First-principles data

PET-MAD-S 1.6+D3(BJ) (machine-learned potential) run on tellurium (space group P3₁21) finished: volume = 34.9 Å^3/atom; vs measured: volume = 33.77 Å³/atom (diffraction)
GGA-PBEsol run on Li₂AuSn (space group F4̄3m) finished: density ρ = 8.208 g/cc, average distance from each atom to its closest neighbor = 2.787 angstrom, lattice constant a = 6.437 angstrom, mean distance between the gold site and the 8 closest atoms = 2.787 angstrom; vs measured: a = 6.438 Å (diffraction)